Simulation summary

When TaFeSr₂O₆ (space group P2₁/c) is calculated with GW (G₀W₀@r²SCAN), the calculated least direct gap is 3.26 eV, the calculated band gap with spin-orbit coupling is 3.19 eV, the quasiparticle weight at valence top is 0.75 and the quasiparticle weight at conduction bottom is 0.68. In the lab, TaFeSr2O6 (alloy, Pnma) shows a band gap of 2.08 eV (nanostructure, diffuse reflectance).

When AlCaRbS₃ (space group Cmcm) is calculated with r²SCAN+rVV10, the calculated least direct gap is 3.05 eV.

We ran HSE06 on tetragonal YOF (space group P4/nmm) and found that its calculated least direct gap is 6.89 eV and its calculated band gap with spin-orbit coupling is 6.64 eV. Experiment gives YOF (R-3m) a band gap of 7.2 eV (powder).

When BiK (space group P2₁/c) is calculated with r²SCAN+rVV10, the calculated least direct gap is 0.64 eV and the calculated band gap with spin-orbit coupling is 0.42 eV.

We ran HSE06 on YSb₅O₁₂ (space group R3̄m) and found that its calculated least direct gap is 4.93 eV, its calculated band gap with spin-orbit coupling is 4.66 eV and its calculated least direct gap with spin-orbit coupling is 4.92 eV.

When MgYbH₄ (space group Cmc2₁) is calculated with HSE06, the calculated least direct gap is 2.06 eV, the calculated band gap with spin-orbit coupling is 1.33 eV and the calculated least direct gap with spin-orbit coupling is 1.47 eV.

When Cr₄GaAuS₈ (space group F4̄3m) is calculated with r2SCAN, the calculated least direct gap is 1.03 eV and the calculated band gap with spin-orbit coupling is 0.98 eV.

We ran HSE06 on CuCs₂I₈ (space group P1̄) and found that its calculated least direct gap is 1.27 eV.

We ran HSE06 on Ag₂S (space group P4/nmm) and found that its calculated least direct gap is 2.02 eV and its calculated band gap with spin-orbit coupling is 0.78 eV. Measurements on Ag2S (P21/c) find a band gap of 1.03 eV. Measurements on Ag2S (low-temperature monoclinic, P21/c) find a band gap of 1.0 eV (298 K).

We ran HSE06 on Mg6ZrO8 (space group Fm-3m) and found that its calculated least direct gap is 6.27 eV and its calculated band gap with spin-orbit coupling is 6.20 eV.

We ran HSE06 on C9H17NO3 (space group P21) and found that its calculated least direct gap is 6.56 eV and its calculated band gap with spin-orbit coupling is 6.55 eV.

We ran r²SCAN+rVV10 on MgK₂I₄ (space group P2₁/m) and found that its calculated least direct gap is 4.28 eV and its calculated band gap with spin-orbit coupling is 4.04 eV.

When Ta₂SnBa₃O₉ (space group P3̄m1) is calculated with HSE06, the calculated least direct gap is 2.61 eV, the calculated band gap with spin-orbit coupling is 2.50 eV and the calculated least direct gap with spin-orbit coupling is 2.53 eV.

We ran HSE06 on UTl₂NaCl₆ (space group C2/m) and found that its calculated least direct gap is 2.12 eV.

When InYTeS (space group R3m) is calculated with r²SCAN+rVV10, the calculated least direct gap is 1.91 eV and the calculated band gap with spin-orbit coupling is 0.93 eV.

When RbLiMoCl6 (space group C2) is calculated with HSE06, the calculated least direct gap is 1.55 eV.

When FeSr₂H₆ (space group Fm3̄m) is calculated with HSE06, the calculated least direct gap is 3.78 eV and the calculated band gap with spin-orbit coupling is 3.70 eV.

When C₁₆H₂Br₂F₁₀N₄ (space group P1̄) is calculated with HSE06, the calculated least direct gap is 2.78 eV and the calculated band gap with spin-orbit coupling is 2.74 eV.

When cubic SrCsCl₃ (space group Pm3̄m) is calculated with HSE06, the calculated least direct gap is 6.60 eV and the calculated band gap with spin-orbit coupling is 6.39 eV.

We ran HSE06 on HfCeCa₂P₄ (space group P2/m) and found that its calculated least direct gap is 0.44 eV, its calculated band gap with spin-orbit coupling is 0.43 eV and its calculated least direct gap with spin-orbit coupling is 0.43 eV.

When SrAgRbCl₄ (space group P2₁/m) is calculated with HSE06, the calculated least direct gap is 4.72 eV and the calculated band gap with spin-orbit coupling is 4.63 eV.

When RhPdRbF₆ (space group Imma) is calculated with HSE06, the calculated least direct gap is 3.13 eV.

When C₁₁H₁₃Cl₂N₃OPt (space group P1̄) is calculated with HSE06, the calculated least direct gap is 3.42 eV, the calculated band gap with spin-orbit coupling is 3.14 eV and the calculated least direct gap with spin-orbit coupling is 3.16 eV.

When MnF₃ (space group C2/c) is calculated with r²SCAN+U, the calculated least direct gap is 0.74 eV.